GaRh5Sc2B2 [P4/mbm, no. 127], Al atom occupying a B lattice site, site fraction 1/8 by MS-B86bl => average DOS within approximately ±0.4 eV of the Fermi level 0.290 states/eV per atom
ZrSnS3 [Pnma, no. 62], Bi atom occupying a Zr lattice site, site fraction 1/8 by r2SCAN => calculated widest band gap in the vicinity of the Fermi level 1.249 eV, calculated energy gap between occupied and unoccupied states 0.000 eV; vs experimental value: undoped ZrSnS3 (Pnma): band gap = 1.21 eV (powder, optical measurement)
gold (Au) [Im-3m, no. 229], Sb substitutional, site fraction 1/32 by PET-OMat-S (machine-learned potential) => energy of substitution 0.40 eV
Sc2Ga2Al [P4/mbm], neutral Al vacancy, 30-atom cell by r2SCAN => average outward movement of the atoms coordinating the defect site -0.181 angstrom, maximum host-atom displacement 0.182 angstrom
Cd4MgO5 [I4/m, no. 87], (001) slab, slab thickness = 4.6 Å by r2SCAN => E_vac − E_CBM 4.11 eV
CoAl [P3m1] by PBEsol => volume 12.3 A^3/atom
PdNb [P4/mmm, no. 123], (101) slab, slab thickness = 11.5 Å by r2SCAN => average DOS within approximately ±0.2 eV of the Fermi level 0.990 states/eV per atom
RuTi2 [I4/mmm, no. 139], (100) slab, slab thickness = 6.1 Å by r2SCAN => vacuum work function 3.65 eV